Calculations on CuPt-ordered InAlP2 (space group R3m) (at 2 GPa) with PBEsol yield a theoretical direct band gap of 1.688 eV. Experiment gives Al0.5In0.5P (alloy, F-43m) a smallest direct gap of 2.69 eV (film, 5 K). Calculations on TaNbCN (space group P3m1) with PET-MAD-S 1.6 (machine-learned potential) yield a formation energy per atom of -1.00 eV atom⁻¹.